KSbB2O6 (Cc): calculated and measured properties

Volume: calculated: HSE 12.52 Å³/atom; GGA-PBE 12.97 Å³/atom; r²SCAN 12.32 Å³/atom; the RPA on the volume (on r²SCAN's orbitals) 12.19 Å³/atom | experiment: 12.15 Å³/atom (293 K, diffraction)